{"compound": "Sn₂CaLi₄Ge₂Te₇", "space_group": "C2/m, no. 12", "method": "r2SCANh", "volume [Å³ per atom]": 28.0}
{"compound": "rock salt scandium phosphide", "space_group": "Fm3̄m, no. 225", "method": "DFT (r2SCAN)", "energy of formation [eV per atom]": -1.69, "experiment": "formation enthalpy = -343 kJ/mol (298 K, Knudsen effusion at 1767-2209 K)"}
{"compound": "In₂HgTe₄", "space_group": "P4̄2m, no. 111", "system": "temperature: 300, mass of: Hg, mass: 89.2", "method": "Boltzmann equation in r2SCAN+rVV10, with Hg's mass set to 89.2", "share of the lattice thermal conductivity that is tunnelling between modes at 300 K by the Boltzmann equation in r2SCAN, with one element's mass changed [%]": 2.93, "share of the heat-carrying phonons' scattering that is by four-phonon collisions at 300 K by the Boltzmann equation in r2SCAN, with one element's mass changed [%]": 19.8, "free path beyond which half of the heat is carried at 300 K by the Boltzmann equation in r2SCAN, with one element's mass changed [nm]": 35.5, "lattice thermal conductivity along a at 300 K by the Boltzmann equation in r2SCAN, with one element's mass changed [W/(m K)]": 2.49, "lattice thermal conductivity along b at 300 K by the Boltzmann equation in r2SCAN, with one element's mass changed [W/(m K)]": 2.49, "lattice thermal conductivity along c at 300 K by the Boltzmann equation in r2SCAN, with one element's mass changed [W/(m K)]": 1.81}
{"compound": "NbBaO₃ (1 0 0)", "space_group": "P23, no. 195", "method": "DFT (r2SCAN)", "surface energy [J/m²]": 0.74}
{"compound": "Cd3(AsO4)2", "space_group": "P21/c", "method": "DFT (r2SCAN)", "shear modulus [GPa]": 28, "Young's modulus [GPa]": 74}
{"compound": "boron trioxide (1 2 0)", "space_group": "Pbcn, no. 60", "method": "DFT (r2SCAN)", "surface energy [J/m²]": 0.59, "experiment": "B2O3 (phase not stated): mean surface energy = 0.096 J/m² (solid)"}
{"compound": "cesium germanium trichloride", "space_group": "Cmc2₁, no. 36", "method": "r2SCAN+rVV10", "volume [Å³ per atom]": 30.8}
{"compound": "iron(III) tantalate", "space_group": "I4₁md, no. 109", "method": "r2SCAN+U", "net moment [μB per atom]": 0.00}
{"compound": "Tc₂ScSiC (1 0 0)", "space_group": "Cmcm, no. 63", "method": "DFT (r2SCAN)", "surface energy [J/m²]": 2.18}
{"compound": "Be2B2O5", "space_group": "Imm2", "method": "DD-r2SCANH", "excess of the least direct gap over the band gap by DD-r2SCANH [eV]": 0.00}
{"compound": "Al₄Zr₇C₁₀", "space_group": "P3̄m1, no. 164", "method": "DFT (r2SCAN)", "energy of formation [eV per atom]": -0.74}
{"compound": "Cr2SiO5", "space_group": "I41/amd", "method": "DFT (r2SCAN)", "energy of formation [eV per atom]": -2.65}